Computed values

DFT (PBE) gives rock salt CdTe (uniaxial [110] strain of -2.25%, laterally clamped) an electronic density of states near the Fermi level (within about 0.2 eV) of 0.428 states/eV per atom and a mean Fermi speed of 5.580 10⁵ m/s.

DFT (PBE) gives CoNi₃B₂ (space group Fmm2) (+3% [001] uniaxial strain) an electronic density of states near the Fermi level (within about 0.2 eV) of 0.777 states/eV per atom, a near-EF spin polarization of -17.18 %, a largest atomic spin magnetic moment of 0.672 Bohr magnetons, a strain energy of 7.948 meV per atom and a σ (uniaxial, tension positive) of 9.250 GPa.

DFT (PBEsol) gives rock salt TiN (space group Fm-3m) (biaxial ε∥ = -1.5%, (110) plane) an electronic density of states near the Fermi level (within about 0.2 eV) of 0.379 states/eV per atom and a mean Fermi speed of 7.635 10⁵ m/s.

DFT-LDA predicts that NaLaVO4 (space group I4mm) has an electronic density of states near the Fermi level (within about 0.2 eV) of 0.501 states/eV per atom, a near-EF spin polarization of 83.65 % and a largest atomic spin magnetic moment of 0.652 Bohr magnetons.

DFT (PBE) predicts that rock-salt InN (space group Fm-3m) (remark: doubtful) has an electronic density of states near the Fermi level (within about 0.2 eV) of 0.026 states/eV per atom.

WC gives wüstite (FeO) an electronic density of states near the Fermi level (within about 0.2 eV) of 0.624 states/eV per atom, a mean Fermi speed of 3.123 10⁵ m/s, a near-EF spin polarization of -98.88 % and a largest atomic spin magnetic moment of 3.408 Bohr magnetons. Measurements on it find an ordered moment of 4.03 μB (for Fe, for the composition Fe₀.₉₉O, at 8 K, by neutron diffraction, on a powder).

GFN1-xTB (tight binding) predicts that TiPtSe4 (space group P-3m1) (remark: doubtful: it relaxed to a cell whose proportions differ from the given one's by over 8%) has an electronic density of states near the Fermi level (within about 0.2 eV) of 0.835 states/eV per atom.

DFT (PBE) predicts that Li₂GdIn (space group Fm-3m) (remark: doubtful: the average over energy may be far from the value at the Fermi level itself, and can even change the other way) has an electronic density of states near the Fermi level (within about 0.2 eV) of 0.325 states/eV per atom, a mean Fermi speed of 2.623 10⁵ m/s and a near-EF spin polarization of -30.66 %.

DFT-LDA gives Sn₄C₃Ge (space group R3m) an electronic density of states near the Fermi level (within about 0.2 eV) of 0.152 states/eV per atom.

DFT-LDA gives MnFePd₃Co₃ (space group P2/m) an electronic density of states near the Fermi level (within about 0.2 eV) of 1.096 states/eV per atom, a near-EF spin polarization of -33.95 % and a largest atomic spin magnetic moment of 3.147 Bohr magnetons.

MS2 predicts that PtNiGe₂ (space group Pmn2₁) has an electronic density of states near the Fermi level (within about 0.2 eV) of 0.278 states/eV per atom.

r2SCAN meta-GGA gives SnPbGe2 (space group R3m) an electronic density of states near the Fermi level (within about 0.2 eV) of 0.079 states/eV per atom.

DFT (PBEsol) predicts that Hf3ZrC4 (space group Pm-3m) (on the lattice of Hf3TaC4) has an electronic density of states near the Fermi level (within about 0.2 eV) of 0.127 states/eV per atom, a polycrystalline shear modulus in the Voigt-Reuss-Hill approximation of 205.4 GPa, a Hill Young's modulus EH of 500.3 GPa, a C11 of 635.8 GPa, a C12 of 125.0 GPa and a C44 of 177.5 GPa.

DFT (PBEsol) predicts that PrBi₂O₄I (space group P4/mmm) (-0.5% [100] uniaxial strain) has an electronic density of states near the Fermi level (within about 0.2 eV) of 1.047 states/eV per atom, a near-EF spin polarization of 97.02 %, a largest atomic spin magnetic moment of 1.795 Bohr magnetons, a strain energy of 0.146 meV per atom and a σ (uniaxial, tension positive) of -0.557 GPa.

LAK predicts that LiAg₂Al (space group Fm-3m) has an electronic density of states near the Fermi level (within about 0.2 eV) of 0.273 states/eV per atom and a mean Fermi speed of 12.48 10⁵ m/s.

DFT (PBEsol) predicts that Fe₂O₃ (space group R-3c) (under biaxial strain of -4.5% in the (0001) plane, other dimensions fixed) has an electronic density of states near the Fermi level (within about 0.2 eV) of 0.699 states/eV per atom, a near-EF spin polarization of -99.33 %, a largest atomic spin magnetic moment of 0.919 Bohr magnetons and a mean in-plane stress (negative in compression) of -34.93 GPa. In the lab, unstrained Fe2O3 (hematite, R-3c) shows an ordered moment of 4.9 μB (for Fe, bulk).

optB88-vdW gives B1 ZrN (at p = 8 GPa) an electronic density of states near the Fermi level (within about 0.2 eV) of 0.333 states/eV per atom, a mean Fermi speed of 10.17 10⁵ m/s, a free-carrier plasma energy averaged over all directions of 8.854 eV and a directionally averaged resistivity–mean free path product of 6.588 10⁻¹⁶ Ω m². In experiments on ZrN (Fm-3m), the plasma energy is 8.08 eV (film, Drude-Lorentz fit to a published dielectric function).

PBE+SOC gives LuCu₂Si₂ (space group I4/mmm) (cell parameters taken from CaCu₂Si₂) an electronic density of states near the Fermi level (within about 0.2 eV) of 0.240 states/eV per atom.

rev-vdW-DF2 gives ZnPbS₂ (space group P4mm) (at p = 2 GPa) (remark: doubtful) an electronic density of states near the Fermi level (within about 0.2 eV) of 0.140 states/eV per atom.

r2SCAN+rVV10 predicts that CuSn3O4 (space group P4mm) (+3% biaxial strain in the (001) plane) has an electronic density of states near the Fermi level (within about 0.2 eV) of 0.222 states/eV per atom, a strain energy of 18.45 meV per atom and a mean in-plane stress (negative in compression) of 5.937 GPa.

rSCAN predicts that TiAgCoAl (space group P4mm) has an electronic density of states near the Fermi level (within about 0.2 eV) of 0.667 states/eV per atom, a mean Fermi speed of 3.490 10⁵ m/s, a near-EF spin polarization of 40.85 % and a largest atomic spin magnetic moment of 0.892 Bohr magnetons.

RPBE predicts that Ni3RhAl4 (space group Im-3m) has an electronic density of states near the Fermi level (within about 0.2 eV) of 0.554 states/eV per atom.

DFT (PBE) predicts that rock-salt SiC (space group Fm-3m) has an electronic density of states near the Fermi level (within about 0.2 eV) of 0.151 states/eV per atom and a mean Fermi speed of 5.057 10⁵ m/s.

DFT-LDA predicts that ZrTiS₄ (space group R-3m) has an electronic density of states near the Fermi level (within about 0.2 eV) of 0.452 states/eV per atom.